Computed values

formula; symmetry; case; functional; remark; result; experiment
orthorhombic Al2GeO5; Pnnm; -; r2SCAN; -; r2SCAN high-frequency relative permittivity 2.85; -
monoclinic MnNbOF5·4H2O; P2_1; -; r2SCAN+U+rVV10; -; total magnetic moment per atom 0.00 μ_B/atom; -
MgHf2Al5; Pbam; -; r2SCAN; -; "current spin polarization P (majority minus minority) 0.00 %; lowest plasma frequency ωp along any direction 4.79 eV; max. eigenvalue of the ωp tensor 5.29 eV; bulk resistivity times mean free path, ρ0λ 15.6 10⁻¹⁶ Ω m²; resistivity–mean free path product along the most favorable axis 15.1 10⁻¹⁶ Ω m²; ρλ along the worst axis 16.5 10⁻¹⁶ Ω m²"; -
tetragonal lead titanium oxide (Pb3TiO5); P4mm; -; r2SCAN; -; bulk modulus B0 42 GPa; -
SrBi2O6; P-31m; -; HSEsol; -; "calculated smallest direct gap 3.15 eV; calculated E_gap with SO coupling 3.05 eV; volumetric mass density 7.16 g/cm3; formation energy with respect to competing phases 26 meV atom⁻¹"; band gap 1.93 eV (PbSb2O6 type)
monoclinic copper germanide (Cu7Ge); P2_1/m; (010) face; r2SCAN; -; work function Φ 4.82 eV; -
monoclinic Mg2Ge3O8; C2/m; -; r2SCAN; -; "self-trapped hole (STH) level above Ev 2.20 eV; self-trapped hole (STH) binding energy 0.92 eV"; -
Ca3Lu4O9; R3; -; r2SCAN+rVV10; -; atomic volume 14.2 Å^3/atom; -
orthorhombic ZnCd2Se2S; Cmc2_1; interstitial Mn atom (Mn_i); r2SCAN+rVV10; -; "ΔV_rel(Mn_i) 17.9 Å3; change in the cell's net magnetic moment due to a single manganese interstitial 4.89 μ_B"; -
cubic Zn8Te7S; F-43m; -; derived from HSE06, and from the study of doping limits (r2SCAN, against HSE06's band edges); -; energy difference between the n-type and p-type doping limits 2.15 eV; -
tetragonal sodium uranium molybdenum oxide (Na4UMo4O16); I4_1/a; (101) face; r2SCAN; -; ionisation energy 4.87 eV; -
MgZn4O5; I-4m2; (101) surface; r2SCAN+rVV10; may be polar; E_surf 1.60 J/m²; -
orthorhombic tantalum iron germanide (TaFeGe); Pnma; -; r2SCAN+rVV10; -; "rigidity modulus 89 GPa; Young's modulus 231 GPa"; -
orthorhombic tantalum boride (Ta8B11); Imm2; -; r2SCAN; -; total magnetic moment per atom 0.00 μ_B/atom; -
monoclinic Sc4SeS5; C2/m; -; r2SCAN; -; calculated smallest direct gap 0.44 eV; -
tetragonal vanadium iron boride (V2FeB2); P4/mbm; transition: Néel; r2SCAN linear response; -; "Curie-Weiss temperature from linear response -112 K; energy width of the spin-wave dispersion from a linear-response (LR) calculation 175 meV"; -
orthorhombic yttrium molybdenum oxide (YMoO3); Pnma; -; r2SCAN+U; -; "average linear thermal expansivity at room temperature from a full QHA calculation with r2SCAN+U 7.2 10⁻⁶/K; r²SCAN+U fraction of the positive part of CTE(300 K) compensated by modes with γi < 0 0.00 %"; -
tetragonal thallium holmium telluride (TlHo5Te4); I4/m; (130) face; r2SCAN; -; r2SCAN E_ads(N2, molecular) -0.55 eV; -
tetragonal intermetallic WMn2Ni9; P4/mmm; -; r2SCAN; -; "largest atomic magnetic moment 3.67 μ_B; volume magnetization μ0M 0.00 T; abs(P(EF)) 0.00 %; ferromagnetic stabilization energy relative to the lowest competing magnetic order -4 meV per magnetic atom"; -
indium(III) phosphide (InP); -; -; QSGW; -; calculated band gap 1.81 eV; band gap 1.3 eV (sphalerite)
cubic titanium(IV) carbonate (Ti(CO3)2); Pa-3; -; GLLB-SC; -; calculated offset of the lowest direct bandgap above the fundamental bandgap with the GLLB-SC functional 0.00 eV; -
orthorhombic barium yttrium silver selenide (BaYAgSe3); Cmcm; -; a search for surface states (r2SCAN+rVV10); may differ on a face or cut of like energy; "calculated in-gap extent of unoccupied surface states below the bulk CBM 0.00 eV; calculated extension of filled surface states into the gap from the valence band edge 0.00 eV; calculated combined extension of occupied and unoccupied surface states into the gap 0.00 eV"; -
Mn3FeGe2; Amm2; -; r2SCAN+rVV10; -; "mean specific surface energy of the Wulff polyhedron 1.456 J/m²; dominant facet family's share of the equilibrium crystal shape (ECS) area 26 %; flatness of the equilibrium crystal habit 1.06; elongation of the Wulff shape 1.03; particle sphericity from the Wulff construction 0.95; formation energy of a 5 nm nanoparticle 0.046 eV atom⁻¹"; -
hexagonal intermetallic Nb2PdAl3; P6_3/mmc; (11-20) face; r2SCAN; -; E_surf 2.20 J/m²; -
orthorhombic Ca2BiO6P; Cmc2_1; -; DD-r2SCANH with spin-orbit coupling; -; excess of the smallest direct bandgap over the fundamental bandgap at the DD-r2SCANH level 0.00 eV; -
RbFeF4; P4/mmm; -; r2SCAN+U; -; formation energy -2.82 eV atom⁻¹; -
hexagonal scandium gold germanide (ScAuGe); P6_3mc; -; r2SCAN+rVV10; -; atomic volume 18.4 Å^3/atom; volume 18.34 Å³/atom (diffraction)
rhombohedral intermetallic Tl4Bi; R-3m; -; r2SCAN; -; total magnetic moment per atom 0.00 μ_B/atom; -
Ba8Ni7SnF32; P1; -; r2SCAN+U; the magnetic order is undecided; total magnetic moment per atom 0.04 μ_B/atom; -
trigonal molybdenum aluminum silicide (MoAlSi); P3_212; (11-21) face; PET-MAD, on structures that it relaxed and DFT didn't; on (11−21), O next to Al, H to Mo and Si; E_ads(dissociated H2O, adjacent fragments, MLIP//MLIP) -1.39 eV; -
rhombohedral Ge38BiSb7I8; R3; -; HSEsol; -; calculated band gap 1.70 eV; -
Tb3Mn2C6; P63/m; -; r2SCAN; -; "volumetric mass density 7.68 g/cm3; formation energy with respect to competing phases 13 meV atom⁻¹; total DOS at the Fermi energy 0.19 per eV per atom"; -